Simulation summary

## Ag3SnP7 (space group P2_1/m, No. 11), for T = 300 K
DFT-r2SCAN results
a-axis lattice thermal conductivity: 3.0 W m⁻¹ K⁻¹
lattice thermal conductivity along the b axis: 2.7 W m⁻¹ K⁻¹
lattice part of the thermal conductivity along c: 2.8 W m⁻¹ K⁻¹
expt.: thermal conductivity 1.5 W/(m K) (polycrystal, 295 K, less the electrons' part, lattice part of the measured thermal conductivity)

## ZnIn2TeS3 (space group P1, No. 1)
r2SCAN and r2SCAN+rVV10 results
remark: signs depend on the cell's orientation
linear electrooptic coefficient r63 (electronic only): -3.14 pm/V
linear electrooptic coefficient r52 (electronic only): -3.14 pm/V
linear electrooptic coefficient r41 (electronic only): -3.11 pm/V
linear electrooptic coefficient r22 (electronic only): -0.85 pm/V
linear electrooptic coefficient r11 (electronic only): -0.96 pm/V
linear electrooptic coefficient r43 (electronic only): -0.73 pm/V

## AgFeP2O7 (space group P2_1/c, No. 14)
r2SCAN+U and HSE06 results
electronic part of the relative permittivity (ε_el): 3.30
ε_0 − ε_∞: 6.62
n: 1.82
birefringence Δn: 0.024
below-bandgap Fresnel reflectance: 0.084
electronic polarizability: 13.6 Å³ per formula unit

## BaGa12O19 (space group P6_3mc, No. 186)
DFT-r2SCAN results
stiffness coefficient c11: 357 GPa
stiffness coefficient c12: 167 GPa
stiffness coefficient c13: 102 GPa
stiffness coefficient c33: 266 GPa
stiffness coefficient c44: 73.0 GPa

## Ca5(BO3)3F (space group Cm, No. 8), holes in the valence band
r2SCAN + spin-orbit coupling results
S at carrier concentration 1e+18 cm⁻³ and T = 600 K: 762 μV K⁻¹
S at carrier concentration 1e+19 cm⁻³ and T = 600 K: 564 μV K⁻¹
S at carrier concentration 1e+20 cm⁻³ and T = 600 K: 365 μV K⁻¹
S at carrier concentration 1e+21 cm⁻³ and T = 600 K: 165 μV K⁻¹

## Ir5Sn7 (space group I4mm, No. 107)
DFT-r2SCAN results
phonon energy at 50% accumulation of the 77 K electrical resistivity: 9.6 meV

## scheelite-type CaZnF4, holes in the valence band
r2SCAN + spin-orbit coupling results
remark: The holes are so heavy that they may hop rather than move in bands, which the calculation assumes
S at carrier concentration 1e+18 cm⁻³ and T = 300 K: 860 μV K⁻¹
S at carrier concentration 1e+19 cm⁻³ and T = 300 K: 662 μV K⁻¹
S at carrier concentration 1e+20 cm⁻³ and T = 300 K: 463 μV K⁻¹
S at carrier concentration 1e+21 cm⁻³ and T = 300 K: 263 μV K⁻¹

## CaZrO3 (space group R3c, No. 161)
DFT-r2SCAN results
remark: signs depend on the cell's orientation
second-order nonlinear coefficient d33: -6.14 pm/V
second-order nonlinear coefficient d22: 1.66 pm/V
second-order nonlinear coefficient d31: -0.12 pm/V